Simulation summary

| Compound | Space group | Functional | Result | measured |
|---|---|---|---|---|
| NdIr2 | Fd-3m | rVV10 | unit-cell parameter a 7.771 Å | a = 7.605 Å (diffraction) |
| chalcopyrite AgAlS2 | I-42d | revTPSS | unit-cell parameter a 5.739 Å; lattice constant c 10.321 Å | a = 5.707, c = 10.28 Å (chalcopyrite, 298 K) |
| B2 ScIr | Pm-3m | vdW-DF2 | unit-cell parameter a 3.300 Å | a = 3.205 Å (CsCl type) |
| terbium iron oxide Tb3Fe5O12 | Ia-3d | vdW-DF-cx | unit-cell parameter a 12.308 Å | a = 12.45 Å (garnet) |
| alpha-KYbW2O8 | - | MS2 | unit-cell parameter a 10.633 Å; b lattice parameter 10.286 Å; lattice constant c 7.478 Å; angle between the a and c axes 130.80 ° | - |
| Li2Pt3B | P4332 | r2SCAN+rVV10 | unit-cell parameter a 6.767 Å | a = 6.755 Å (filled β-Mn type) |
| Li2WO3(TeO3) | P21/c | r2SCAN meta-GGA | unit-cell parameter a 5.390 Å; b lattice parameter 12.977 Å; lattice constant c 8.507 Å; angle between the a and c axes 124.83 ° | - |
| KIn(TeO3)2 | Pnma | vdW-DF-cx | unit-cell parameter a 13.153 Å; b lattice parameter 5.894 Å; lattice constant c 8.095 Å | a = 13.304, b = 5.834, c = 8.251 Å (298 K, diffraction, on the paper's own axes) |
| ZnSO4·7H2O | P212121 | DFT (PBEsol) | unit-cell parameter a 6.647 Å; b lattice parameter 11.800 Å; lattice constant c 11.958 Å | - |
| TaCl4 | C2/m | HSE06 hybrid DFT | unit-cell parameter a 13.534 Å; b lattice parameter 6.773 Å; lattice constant c 8.921 Å; angle between the a and c axes 130.23 ° | a = 11.898, b = 6.775, c = 8.145 Å (diffraction cell quoted from ICSD 402406, on the paper's own axes) |
| ytterbium boride YbB6 | Pm-3m | r2SCAN meta-GGA | unit-cell parameter a 4.116 Å | a = 4.16 Å (cubic) |
| Ti2InC MAX phase | - | r2SCAN+D3 | unit-cell parameter a 3.115 Å; lattice constant c 14.050 Å | a = 3.13, c = 14.06 Å (MAX phase) |